MACE-MPA-0 (machine-learned potential) predicts that Pd4Ni2Ge3 in Amm2 has an atomic volume of 14.3 Å³ per atom.
GGA-PBEsol predicts that Mn in Fm-3m (remark: doubtful) has an atomic volume of 10.4 Å³ per atom. When Mn (I-43m) is measured, the volume is 12.21 Å³/atom (298 K, diffraction).
r²SCAN gives triclinic Zn₃Cd₂HgS₆ (zinc cadmium mercury sulfide) in P1, No. 1 an atomic volume of 22.4 Å³ per atom.
rigid-ion Morse (force field) predicts that SnGeO4 in I41md has an atomic volume of 10.7 Å³ per atom.
EAM (force field) gives D023 ZrAl₃ an atomic volume of 18.5 Å³ per atom. Experimentally, it has a volume of 17.26 Å³/atom (diffraction).
rigid-ion Morse (force field) gives beta-quartz GeO2 in P6222 an atomic volume of 17.1 Å³ per atom. In the lab, GeO2 (P42/mnm) shows a volume of 9.22 Å³/atom (diffraction).
PET-MAD-S 1.6+D3(BJ) (machine-learned potential) predicts that CuPt-ordered In₀.₅Ga₀.₅Sb has an atomic volume of 31.4 Å³ per atom.
DFT-LDA predicts that PbSnO2 in P4mm has an atomic volume of 17.6 Å³ per atom.
DFT-LDA predicts that cubic CaMgSi (calcium magnesium silicide) in F4̄3m, No. 216 has an atomic volume of 24.5 Å³ per atom. Experimentally, CaMgSi (Pnma) has a volume of 22.93 Å³/atom (296 K, diffraction).
GGA-PBE gives MgZnO2 in I41/amd an atomic volume of 9.9 Å³ per atom.
GGA-PBE predicts that beta-Si3N4 in P63/m has an atomic volume of 10.6 Å³ per atom. Measurements on Si3N4 (P63/m) find a volume of 10.39 Å³/atom (200 K, diffraction).
PET-MAD-S 1.6 (machine-learned potential) predicts that cubic Si in Ia3̄, No. 206 has an atomic volume of 18.4 Å³ per atom. Experimentally, it has a volume of 18.26 Å³/atom (diffraction).
GGA-PBEsol predicts that monoclinic ordered In₀.₅Ga₀.₅As₀.₅Sb₀.₂₅P₀.₂₅ in Pm, No. 6 has an atomic volume of 26.0 Å³ per atom.
PET-MAD-S 1.6+D3(BJ) (machine-learned potential) predicts that monoclinic InTe (indium telluride) in C2/m, No. 12 (remark: doubtful: it relaxed to a cell whose proportions differ from the given one's by over 8%) has an atomic volume of 32.4 Å³ per atom. Measurements on InTe (Fm-3m) find a volume of 29.22 Å³/atom (diffraction).
r²SCAN+D3(BJ) predicts that tetragonal ordered ZrGe₀.₅Si₀.₅O₄ in I4̄, No. 82 has an atomic volume of 10.1 Å³ per atom.
MACE-MPA-0 (machine-learned potential) predicts that cubic CdO (cadmium oxide) in Fm3̄m, No. 225 has an atomic volume of 13.6 Å³ per atom. As measured, it has a volume of 12.94 Å³/atom (diffraction).
GGA-PBEsol gives cubic Si₅C₃ in P4̄3m, No. 215 an atomic volume of 12.5 Å³ per atom.
MEAM (force field) predicts that orthorhombic Pd-Ni compound Pd₂Ni₃ in Immm, No. 71 has an atomic volume of 12.6 Å³ per atom.
GGA-PBE predicts that half-Heusler LaPtBi has an atomic volume of 28.2 Å³ per atom.
GGA-PBEsol predicts that orthorhombic W-Ag compound W₃Ag in Cmmm, No. 65 has an atomic volume of 15.9 Å³ per atom.
GGA-PBE gives orthorhombic Si₂GeO₆ in C222, No. 21 an atomic volume of 14.8 Å³ per atom.
GGA-PBE predicts that monoclinic HfZr₂GeO₈ in P2/m, No. 10 has an atomic volume of 12.2 Å³ per atom.
GGA-PBE gives trigonal Hf₂ZrCN₂ in P3̄m1, No. 164 an atomic volume of 12.1 Å³ per atom.
GGA-PBE gives tetragonal La₂CuSi (lanthanum copper silicide) in P4/mmm, No. 123 an atomic volume of 24.9 Å³ per atom.
PET-OMat-S (machine-learned potential) predicts that orthorhombic FeNiB (iron nickel boride) in Ima2, No. 46 has an atomic volume of 8.9 Å³ per atom.
PET-MAD-S 1.6 (machine-learned potential) predicts that L12 VIr₃ has an atomic volume of 13.9 Å³ per atom. In the lab, VIr3 (Pm-3m) shows a volume of 13.85 Å³/atom (diffraction).
PBE+D3 gives ZnCdP4 in F222 an atomic volume of 20.5 Å³ per atom.
GGA-PBEsol predicts that tetragonal ordered Mo₀.₅W₀.₅O₃ in P4mm, No. 99 has an atomic volume of 14.0 Å³ per atom.
optB88-vdW gives Y2InGaAl2N6 in P1 an atomic volume of 13.9 Å³ per atom.
MACE-MPA-0 (machine-learned potential) gives vacancy-ordered double perovskite Cs2SnCl6 in Fm-3m an atomic volume of 34.6 Å³ per atom. In experiments on Cs2SnCl6 (Fm-3m), the volume is 30.77 Å³/atom (diffraction).
r²SCAN predicts that monoclinic Na₂AgIn₃S₆ (sodium silver indium sulfide) in C2/m, No. 12 has an atomic volume of 20.6 Å³ per atom.
SevenNet-l3i5 (machine-learned potential) gives Li2GaAlO4 in C2221 an atomic volume of 11.2 Å³ per atom.